Computed values

Crystal	Space group	Case	Method	Result	experiment
MgFe2Al2GeV2O12	R3, #146	-	r²SCAN+U	crystallographic density D_x 4.78 g cm⁻³; energy above the lowest-energy combination of other phases 63 meV atom⁻¹	-
Mn7Se8	P-4m2, #115	-	DFT-r2SCAN	average volume per atom 25.0 Å^3/atom	-
TiGeO4	Cmmm, #65	-	r²SCAN, quasi-harmonic to first order	direction-averaged linear expansion coefficient α_L(300 K) computed with the r2SCAN functional 6.4 10⁻⁶/K; mean linear CTE (300–1000 K, r2SCAN) 7.9 10⁻⁶/K; thermodynamic Gruneisen parameter γ_th at T = 300 K from the r2SCAN meta-GGA 1.46; isochoric temperature derivative of pressure at 300 K from r2SCAN 4.34 MPa/K	-
La3Re3O11	Pn-3, #201	-	DFT-PBEsol	G-modulus 88 GPa; Young's modulus E 228 GPa	-
Sc4Si	C2/c, #15	-	DFT-r2SCAN	site magnetic moment (max.) 0.36 μ_B; magnetic polarization J 0.00 T; magnitude of the spin polarization at the Fermi level 0.00 %; E(lowest non-FM order) − E(FM) -4 meV per magnetic atom	-
Mn3InGaAs4	Pm, #6	-	r²SCAN+rVV10	average volume per atom 19.6 Å^3/atom	-
Ga2Te3	Imm2, #44	-	r²SCAN+rVV10	enthalpy of formation -0.37 eV/atom	Ga2Te3 (α, F-43m): formation enthalpy -239 kJ/mol
YNi2Au3	P6/mmm	-	DFT-r2SCAN	theoretical band gap E_g 0.00 eV	-
SrCu2O3	I41/amd	-	DFT-r2SCAN	G-modulus 27 GPa; Young's modulus E 74 GPa	-
BeGa2Te2	R-3m	-	r²SCAN+rVV10	magnetic moment per atom 0.00 μ_B/atom	-
SrNbO2	I4/mmm, #139	-	DFT-r2SCAN	enthalpy of formation -2.51 eV/atom	-
Y3B	R-3m, #166	-	DFT-r2SCAN	average volume per atom 24.9 Å^3/atom	-
TiVPd2Si2	P21/m	(11-2) surface	DFT-r2SCAN	work function φ 4.59 eV	-
Sc4C3	I4/mmm, #139	-	DFT-r2SCAN	bulk modulus K 132 GPa	Sc4C3 (I-43d): bulk modulus 157 GPa
InSn3Sb	Imma	(105) surface	r²SCAN+rVV10	specific surface energy 0.60 J/m2	-
HgCd2BeTe4	Pmc21, #26	-	r²SCAN+rVV10	crystallographic density D_x 6.32 g cm⁻³; energy above the lowest-energy combination of other phases 16 meV atom⁻¹; crystal binding energy relative to isolated atoms 2.56 eV/atom	-
Al3O5	Immm, #71	-	DFT-r2SCAN	crystallographic density D_x 3.70 g cm⁻³; energy above the lowest-energy combination of other phases 258 meV atom⁻¹; crystal binding energy relative to isolated atoms 5.97 eV/atom	-
VPt2Al3	P212121, #19	-	DFT-r2SCAN	crystallographic density D_x 9.71 g cm⁻³; energy above the lowest-energy combination of other phases 155 meV atom⁻¹; crystal binding energy relative to isolated atoms 5.25 eV/atom; density of states at the Fermi energy 0.33 per eV per atom	-
CaAuGaO4	C2/c	-	DFT-r2SCAN	magnetic moment per atom 0.00 μ_B/atom	-
Be2V(PO4)2	P21/c, #14	-	r²SCAN+DMFT at 600 K, paramagnetic	maximum DMFT instantaneous local moment √⟨m_z²⟩ 3.02 μ_B; maximum single-axis long-lived local moment of the paramagnetic phase from DMFT 3.00 μ_B; paramagnetic DFT+DMFT gap 4.9 eV	-
BaTi2Se5	P21/m, #11	-	DFT-r2SCAN	average volume per atom 25.6 Å^3/atom	-
P2S5	C2	-	r²SCAN+rVV10	crystallographic density D_x 2.28 g cm⁻³; energy above the lowest-energy combination of other phases 33 meV atom⁻¹; crystal binding energy relative to isolated atoms 3.39 eV/atom	P2S5 (triclinic, P-1): density 2.03 g/cm³
CrAs	P63/mmc	-	DFT-r2SCAN	enthalpy of formation -0.40 eV/atom	-
ScGaTiO5	P21/c, #14	-	r²SCAN+U	crystallographic density D_x 4.58 g cm⁻³	-
TlAgS2 (112) surface	I-4m2, #119	-	DFT-r2SCAN	ionization potential 4.63 eV	-
CuMgOF2	P1, #1	-	DFT-r2SCAN	enthalpy of formation -2.56 eV/atom	-
Na2B6Se3	R-3c, #167	-	the RPA on formation and cohesion (on r²SCAN's orbitals)	RPA energy of formation ΔE_f -0.39 eV/atom; RPA cohesive energy 4.27 eV/atom	-
Cr2Si	P31m, #157	-	DFT-r2SCAN	average volume per atom 12.8 Å^3/atom	-
Cr3Se4	R-3, #148	-	DFT-r2SCAN	site magnetic moment (max.) 2.80 μ_B; magnetic polarization J 0.00 T; E(lowest non-FM order) − E(FM) -85 meV per magnetic atom	Cr3Se4 (C2/m): ordered moment 4 μB (for Cr, 4.2 K, Cr I site)
NiFe2O4	I212121	-	r²SCAN+U	theoretical lowest direct bandgap 2.21 eV	-
CaPt3P2F2	C2/m, #12	-	DFT-r2SCAN	crystallographic density D_x 9.33 g cm⁻³; energy above the lowest-energy combination of other phases 123 meV atom⁻¹; crystal binding energy relative to isolated atoms 5.27 eV/atom; density of states at the Fermi energy 0.24 per eV per atom	-
Mo2OBr2Cl4	P-1	-	DFT-HSE06	theoretical band gap E_g 1.57 eV	-